At the PBEsol level, Sr2Sb2BiP (Imma) (remark: doubtful: the cell and its end members may not have kept one structure) shows a ΔH_mix relative to SrSbP (P4/nmm) and SrSbBi (P4/nmm) of 35.74 meV per atom. According to r2SCAN, antiferrodistortive TiSrO3 has an atomic volume of 11.9 Å^3/atom. As measured, it has a volume of 11.84 Å³/atom (diffraction). According to optB88-vdW, cadmium replacing manganese (Cd_Mn) in MnS (R-3m) (sublattice concentration 1/14) (remark: doubtful: it includes the strain energy of another functional's geometry) has a substitution energy E_sub of 0.32 eV. According to r²SCAN+rVV10, a neutral molybdenum monovacancy (V_Mo) (next to 3 Se and 3 Te) in Mo2Se3Te (P3m1) (24-site supercell) (remark: doubtful: the moment doesn't fit the electron count, so bands are partly filled on this k-mesh) has a M_tot per cell of 0.745 μ_B and a maximum atom-resolved spin moment of 0.081 μ_B. At the r2SCAN level, cubic SbNa3 shows a length of lattice vector a of 7.441 Å, a ρ_calc of 3.075 g/cm3, a mean nearest-neighbour (NN) spacing of 3.222 Å and a minimum nearest-neighbour distance of 3.222 Å. As measured, SbNa3 (Na3As type, P63/mmc) has a density of 2.67 g/cm³. According to MACE-MPA-0 (machine-learned potential), the neutral hydrogen interstitial (H_i) in RuHf (Cmmm) (Ru-rich chemical potentials, 32 atoms per supercell, biaxial ε_∥ = -2% in (110)) has an E_f of 0.20 eV. According to LDA, FeMn2O6 (Cmce) (remark: not the ground state) has a maximum atom-resolved spin moment of 2.712 μ_B. According to PBEsol, the (001) surface of fcc La (Fm-3m) (12.8 Å film) has a surface energy σ of 0.82 J/m^2. According to rev-vdW-DF2, oxygen replacing nitrogen (O_N) (site 4 of 4) in α-Si3N4 (sublattice concentration 1/16) (remark: doubtful: it includes the strain energy of another functional's geometry) has a substitution energy E_sub of 1.23 eV. At the HSE06@PBE level, RbCsH2 (P4/mmm) shows a theoretical E_g of 2.99 eV. According to optB88-vdW, the BiTlSeTe(11-20) surface (R3m) (8.7 Å thick layer) (remark: doubtful: it includes the strain energy of another functional's geometry) has a surface energy σ of 0.44 J/m^2. At the RPBE level, the (010) surface of YSc2N3 (C2/m) (14.8 Å film) shows a CBM depth below vacuum of 2.09 eV. At the rev-vdW-DF2 level, the GeSi2(100) surface (I-4m2) (H-terminated 7.9 Å slab) shows a valence band maximum below the vacuum level of 4.84 eV. At the r2SCAN level, Ni2MgP (Pnma) shows a mean density of states in a window of roughly ±0.4 eV centred on E_F of 0.363 states/eV per atom. According to r2SCAN, the Al2GaSb3(010) surface (Imm2) (13.1 Å thick layer) has a CBM depth below vacuum of 4.11 eV. According to AM05, tetragonal TlS (I4/mcm) has a theoretical maximum bandgap in the neighbourhood of the Fermi energy of 0.477 eV and a theoretical HOMO-LUMO energy gap ΔE_HL of 0.477 eV. Experiment gives TlS (I4/mcm) a band gap of 0.9 eV. At the r2SCAN level, the chalcopyrite MgSiN2(110) surface (6.5 Å thick layer) (remark: doubtful: it includes the strain energy of another functional's geometry) shows a surface energy σ of 2.23 J/m^2. At the PBE+D3(BJ) level, ZnMgO2 (Pmma) shows a length of lattice vector a of 4.316 Å, a cell parameter along the b axis of 3.489 Å and a unit-cell edge length c of 6.006 Å. According to PBE, Al substituting for Si in A15 Mo3Si (Pm-3n) (1 in 8) has a length of lattice vector a of 4.916 Å, an average distance from the dopant site to its 12 nearest neighbors of 2.766 Å and a volumetric strain based on volume per atom of 0.462 %. According to LDA, Ge4SSe3 (Pmc2_1) has a hole effective mass (harmonic mean over directions) of 0.310 m_e. According to PW91, the wurtzite ZnO(10-10) surface (P6_3mc) (11.2 Å thick layer) has a valence band maximum below the vacuum level of 5.94 eV. In the lab, it shows an ionisation energy of 8 eV ((10-10) face). At the PBEsol level, zinc replacing gallium (Zn_Ga) in Al2GaInO6 (R3) (sublattice concentration 1/4) shows a length of lattice vector a of 5.028 Å, a unit-cell edge length c of 13.34 Å, an average distance from the dopant site to its 6 nearest neighbors of 2.086 Å and a volumetric strain based on volume per atom of 0.268 %. At the PBE level, neutral antisite germanium on the silicon sublattice (Ge_Si) (site 7 of 9) in GeSi9 (Cm) (30-site supercell) shows an average outward displacement of the defect's nearest neighbors of 0.043 Å and a maximum host-atom displacement of 0.045 Å. According to PET-OMat-S+D3(BJ) (machine-learned potential), Cl substituting for Se in Se (P3121) (under -2.25% of biaxial strain in the (0001) plane, 1 in 27) has a substitution energy E_sub of -0.17 eV. According to PBE, the KSbSe2(001) surface (P2/c) (6.3 Å thick layer) has a surface energy σ of 0.11 J/m^2. According to PBEsol, LiBi (P4/mmm) has a mean Fermi speed of 13.76 10⁵ m/s. At the HSE06 level, a 2D form of GaInTeSe (remark: doubtful) shows a valence band maximum below the vacuum level of 5.83 eV. According to PBE, substitutional iron (Fe_Co) in hcp Co (sublattice concentration 1/36) has a mean density of states in a window of roughly ±0.4 eV centred on E_F of 0.978 states/eV per atom, a degree of spin polarisation around E_F of -51.73 %, a M_tot per cell of 58.1 μ_B and a maximum atom-resolved spin moment of 2.476 μ_B. According to PBEsol, a neutral carbon monovacancy (V_C) (next to 2 Hf and 4 Ta) in Ta4HfC5 (C2/m) (30 atoms per supercell, pure elements as reference) has an E_f of 0.79 eV. According to LDA, a sheet of PtSeTe (P3m1) (2 layers) (remark: doubtful) has a mean density of states in a window of roughly ±0.2 eV centred on E_F of 0.235 states/eV per atom. According to PBEsol, the Ga2AlN3(100) surface (Imm2) (9.5 Å thick layer) has a surface energy σ of 2.11 J/m^2. At the PBEsol level, a neutral aluminum monovacancy (V_Al) in AlTi3N4 (P-43m) (32 atoms per supercell, pure elements as reference) shows an E_f of 2.13 eV.